First-principles data

EuCa<sub>9</sub>Zn<sub>5</sub>As<sub>10</sub> (No. 8); PBE+U; enthalpy of formation -1.0 eV/atom
EuAlF<sub>4</sub>Cl (No. 59); PBE+U; lattice parameter a 3.831 Å; lattice constant b 5.906 Å; length of lattice vector c 9.697 Å
rock salt aluminum arsenide; PBEsol; density ρ 4.675 g/cm^3; ⟨d<sub>NN</sub>⟩ 2.626 Å; lattice parameter a 5.251 Å; closest interatomic contact involving aluminum 2.626 Å [lab value: AlAs (F-43m): density = 3.7 g/cm³]
YAlN<sub>2</sub> (No. 156); PBE; calculated E<sub>g</sub>^dir 2.623 eV
shandite-type Ni<sub>3</sub>Sn<sub>2</sub>S<sub>2</sub>, -1% equibiaxial strain in (10-10); PBEsol; density of states within about 0.2 eV of the Fermi energy 0.490 states/eV per atom; E(ε) − E(0) 1.691 meV atom⁻¹; direction-averaged in-plane stress σ<sub>ip</sub> (positive for tension) -1.708 GPa
InOCl, sheet; PBEsol; ⟨d<sub>NN</sub>⟩ 2.273 Å; separation of the outermost nuclei along the surface normal 5.608 Å; lattice parameter a 3.521 Å; lattice constant b 4.111 Å; mean bond length between the In site and its 4 nearest neighbours 2.190 Å
Sc<sub>2</sub>AlN<sub>3</sub> (No. 71); PBE; enthalpy of formation -1.6 eV/atom
WMoS4 (P-6m2); PBEsol0; calculated band gap E<sub>g</sub> 2.1 eV [lab value: WMoS4 (alloy, P63/mmc): band gap = 1.4 eV (photoluminescence at ambient conditions)]
In2Al2GaN5 (C2); HSE06@PBE; calculated E<sub>g</sub>^dir 2.611 eV
NbSe2 (P63/mmc); PBE+D3(BJ); density of states within about 0.2 eV of the Fermi energy 0.918 states/eV per atom; intraband plasma frequency ω<sub>p</sub> (isotropic average) 2.996 eV; ab-plane unscreened plasma frequency 3.291 eV; intraband plasma frequency ω<sub>p</sub> (E ∥ c) 2.293 eV; mean ρ<sub>0</sub> × λ over crystal directions 15.95 10⁻¹⁶ Ω m²; product of resistivity and electron mean free path in the ab plane 12.18 10⁻¹⁶ Ω m² [lab value: plasma energy = 1.21 eV (along c, from the integrated optical conductivity, on a single crystal), plasma energy = 2.71 eV (in the basal plane, conductivity sum rule to 8)]
PbAs<sub>2</sub>Sb<sub>2</sub>O<sub>9</sub> (No. 139); MACE-MPA-0 (machine-learned potential); enthalpy of formation -1.2 eV/atom
CoNiB (Ima2), -1.5% biaxial strain in the (001) plane, other dimensions held; PBE; density of states within about 0.2 eV of the Fermi energy 1.009 states/eV per atom; spin polarisation of the electronic states near the Fermi level -32.17 %; largest atomic spin magnetic moment 0.361 Bohr magnetons; direction-averaged in-plane stress σ<sub>ip</sub> (positive for tension) -9.313 GPa
rock salt scandium monosulfide; PBE; lattice parameter a 5.221 Å; density ρ 3.594 g/cm^3; ⟨d<sub>NN</sub>⟩ 2.611 Å [lab value: a = 5.192 Å (Guinier powder X-ray diffraction), density = 3.59 g/cm³ (pycnometry)]
zirconia (ZrO<sub>2</sub>) (No. 29); r²SCAN; calculated E<sub>g</sub>^dir 4.516 eV [lab value: ZrO2 (monoclinic, P21/c): smallest direct gap = 5.3 eV (electron energy loss spectroscopy)]
Sr<sub>2</sub>YSbO<sub>6</sub> (No. 87); HSE06@PBE; calculated band gap E<sub>g</sub> 5.4 eV
SrHfO3 (Amm2); PBEsol; density ρ 7.584 g/cm^3; ⟨d<sub>NN</sub>⟩ 2.177 Å; lattice parameter a 4.094 Å; lattice constant b 5.789 Å; length of lattice vector c 5.803 Å; closest interatomic contact involving hafnium 2.032 Å [lab value: SrHfO3 (perovskite): density = 7.74 g/cm³ (from unit-cell volume)]
MnFeGe<sub>4</sub> (No. 97), +1% equibiaxial strain in (100); PBE; density of states within about 0.2 eV of the Fermi energy 0.525 states/eV per atom; spin polarisation of the electronic states near the Fermi level -28.47 %; largest atomic spin magnetic moment 1.744 Bohr magnetons
B<sub>2</sub>NSb (No. 160); PET-MAD-S 1.6 (machine-learned potential); enthalpy of formation 0.7 eV/atom
AsAlN<sub>2</sub> (No. 156); optB88-vdW (remark: doubtful: the cell is unstable against strain in DFT); elastic constant C<sub>11</sub> 242.8 GPa; elastic constant C<sub>12</sub> 109.4 GPa; elastic constant C<sub>13</sub> 20.91 GPa; elastic constant C<sub>33</sub> 52.01 GPa; elastic constant C<sub>44</sub> -30.00 GPa
GeSi2N4 (Pm), -1.5% biaxial strain in the (100) plane; HSE06@PBE; calculated E<sub>g</sub>^dir 5.188 eV
Al<sub>5</sub>BP<sub>6</sub> (No. 8); PET-OMat-S (machine-learned potential); Voigt–Reuss–Hill shear modulus 55.32 GPa; Young's modulus E in the Hill approximation 137.8 GPa
Cd<sub>5</sub>Se<sub>2</sub>Te<sub>3</sub> (No. 119), +2.4% [110]/[001] shear strain; HSE06; calculated band gap E<sub>g</sub> 1.4 eV [lab value: unstrained CdSe0.4Te0.6 (alloy): band gap = 1.32 eV (minimum of gap versus composition)]
Cd<sub>3</sub>ZnTe<sub>4</sub> (No. 8), -3% equibiaxial strain in (001); GLLB-SC; electron effective mass m* 0.09 m0
Al<sub>4</sub>PAs<sub>2</sub>Sb (No. 160); PBE+D3(BJ); reciprocal of the direction-averaged inverse hole effective mass 0.267 m0